First-principles data

Within PBE0@PBE, a nanosheet of tungstenite (WS2) (No. 194) (5 layers) is found to have a calculated bandgap energy of 2.26 eV. As measured, WS2 (P63/mmc) has a band gap of 2.73 eV (monolayer, two-photon absorption). Within SCAN, the (100) surface plane of BAl2P2As (No. 44) (5.5 Å film) is found to have a calculated bandgap energy of 0.41 eV. Within HSE06 hybrid DFT, Cu2InGaO4 (No. 164) is found to have a calculated bandgap energy of 1.84 eV. Within DFT (PBE), the (11-20) surface plane of CoFe (No. 166) (7.5 Å film) is found to have a calculated bandgap energy of 0.00 eV. As measured, bulk CoFe (phase not stated) has a band gap of 0 eV (metallic, no gap). A nanosheet of SnPtSe3S was studied in HSE06 hybrid DFT, where its calculated bandgap energy equals 1.55 eV. ordered GeS0.5Se0.5 (No. 11) was studied in PBE0@PBE, where its calculated bandgap energy equals 2.08 eV. As measured, GeS0.5Se0.5 (alloy, Pnma) has a band gap of 1.28 eV (optical absorption). Within PBE+D3(BJ), a nanosheet of HfPtSSe3 (No. 8) (1 layer) is found to have a calculated bandgap energy of 0.58 eV. The (001) surface of NaMgF3 (Pnma) (5.3 Å film) was studied in DFT (PBEsol), where its calculated bandgap energy equals 5.65 eV. Within DFT (PBE), the (110) surface of rock-salt PbTe (Fm-3m) (9.1 Å film) is found to have a calculated bandgap energy of 0.92 eV. In the lab, bulk PbTe (cubic, Fm-3m) shows a band gap of 0.31 eV (298 K). ordered W0.5Mo0.5Se2 (No. 12) was studied in GLLB-SC, where its calculated bandgap energy equals 1.26 eV. When W0.5Mo0.5Se2 (monolayer, P63/mmc) is measured, the optical gap is 1.57 eV (monolayer, 300 K, photoluminescence). Within HSE06@PBE, a sheet of HfZrO4 (C2/m) (2 layers) is found to have a calculated bandgap energy of 6.30 eV. Within HSE06@PBE, the (001) surface plane of AlN (No. 225) (6.1 Å film) is found to have a calculated bandgap energy of 4.35 eV. Experiment gives bulk AlN (P63mc) a band gap of 6.23 eV (300 K). Within DFT (PBEsol), CoAgAl2 (No. 99) is found to have a calculated bandgap energy of 0.00 eV. The (100) surface plane of Sn2ZnO3 (No. 12) (4.4 Å film) was studied in r2SCAN meta-GGA, where its calculated bandgap energy equals 0.95 eV. Within HSE06@PBE, the (010) surface plane of InGa2P3 (No. 44) (11.8 Å film) is found to have a calculated bandgap energy of 1.53 eV. The (100) surface plane of W2MoGe2Si4 (No. 42) (4.6 Å film) was studied in rev-vdW-DF2, where its calculated bandgap energy equals 0.00 eV. Within DFT (PBEsol), the (010) surface plane of Nb2O5 (No. 59) (12.9 Å film) is found to have a calculated bandgap energy of 1.17 eV. Experimentally, bulk Nb2O5 (amorphous) has a band gap of 3.4 eV. Within HSEsol, the (11-20) surface plane of ordered AlP0.5As0.5 (No. 156) (9.9 Å film) is found to have a calculated bandgap energy of 2.32 eV. The (100) surface plane of InGaAl2N4 (No. 82) (4.6 Å film) was studied in HSE06@PBE, where its calculated bandgap energy equals 1.39 eV. Within DFT (PBE), the (110) surface plane of B3 AlAs (6.1 Å film) is found to have a calculated bandgap energy of 0.34 eV. Experiment gives bulk AlAs (cubic, F-43m) a band gap of 2.16 eV (indirect). Within r2SCAN meta-GGA, Mg2SnO4 (No. 55) is found to have a calculated bandgap energy of 3.74 eV. Within HSE06@PBE, ordered Ge0.5Si0.5O2 (No. 65) is found to have a calculated bandgap energy of 4.90 eV. Within DFT-LDA, the (10-10) surface of WMo2 (P-3m1) (7.6 Å film) is found to have a calculated bandgap energy of 0.00 eV. The (001) surface plane of Ni3Sn2Bi2 (No. 12) (10.5 Å film) was studied in r2SCAN meta-GGA, where its calculated bandgap energy equals 0.00 eV. Within r2SCAN meta-GGA, the (010) surface plane of CoNiCu (No. 44) (7.2 Å film) is found to have a calculated bandgap energy of 0.00 eV. Ti2Ni2GeSi (No. 11) was studied in DFT-LDA, where its calculated bandgap energy equals 0.00 eV. Within DFT (PBE), chalcopyrite AgAlSe2 is found to have a calculated bandgap energy of 1.10 eV. Experiment gives it a band gap of 2.55 eV (chalcopyrite). Within HSE06@PBE, the (010) surface plane of TaNbO5 (No. 11) (3.8 Å film) is found to have a calculated bandgap energy of 4.67 eV. alpha-TiCl3 (No. 148) was studied in WC, where its calculated bandgap energy equals 0.00 eV. MgPbO2 (No. 99) was studied in HSE06@PBE, where its calculated bandgap energy equals 2.69 eV. CdZnSe2 (R3m) was studied in RPBE, where its calculated bandgap energy equals 0.77 eV. Experimentally, CdZnSe2 (alloy, F-43m) has a band gap of 2.1 eV (experimental value quoted from Adachi's 2009 compilation). Within HSEsol, the (111) surface plane of diamond cubic Si (No. 227) (12.6 Å film, hydrogen-capped) is found to have a calculated bandgap energy of 1.57 eV. In the lab, bulk Si (Fd-3m) shows a band gap of 1.1 eV (bulk).